Calculated properties

With HSE, we obtain for CsNa(N3)2 [R-3m] a computed band gap of 4.88 eV.
Calculations on ordered Cs$_{0.5}$Rb$_{0.5}$PH$_{2}$ [Pm, #6] with HSE yield a computed band gap of 2.87 eV.
With HSE, we obtain for Be$_{4}$Se$_{5}$Zn [I$\bar{4}$m2, #119] a computed band gap of 3.41 eV.
Calculations on ClInS$_{4}$Sb$_{2}$ [C2/m, #12] with HSE yield a computed band gap of 2.20 eV. As measured, it has a band gap of 1.8 eV (UV-vis diffuse reflectance).
Calculations on BaF$_{5}$La [Cm, #8] with HSE yield a computed band gap of 9.06 eV.
Calculations on CaBe2As2 [P-3m1] with GW (G0W0@r2SCAN) yield a computed band gap of 1.72 eV.
With r2SCAN+rVV10, we obtain for BrMoTe$_{4}$ [P$\bar{1}$, #2] a computed band gap of 0.94 eV.
Calculations on platinum diiodide [Pnma, #62] with HSE yield a computed band gap of 1.72 eV.
Calculations on Mg2ScSbO6 [R3] with G0W0 with spin-orbit coupling yield a computed band gap of 6.18 eV.
With HSE06+D3, we obtain for indium selenoiodide [R3m, #160] a computed band gap of 1.14 eV.
Calculations on ClI$_{2}$Ir [C2/m, #12] with HSE yield a computed band gap of 2.28 eV.
Calculations on alpha-titanium nitride bromide with HSE yield a computed band gap of 1.58 eV.
Calculations on delta-NbNi$_{3}$ with r²SCAN yield a computed band gap of 0.00 eV.
Calculations on barium aluminum tantalate [Fm$\bar{3}$m, #225] with HSE yield a computed band gap of 5.18 eV.
With GW (G0W0@r2SCAN), we obtain for B$_{2}$NaS$_{6}$Tl [P1, #1] (start: r²SCAN) a computed band gap of 3.40 eV.
With r²SCAN, we obtain for brannerite-type zinc metavanadate [C2/m, #12] a computed band gap of 2.63 eV. When it is measured, the band gap is 2.09 eV (powder, diffuse reflectance).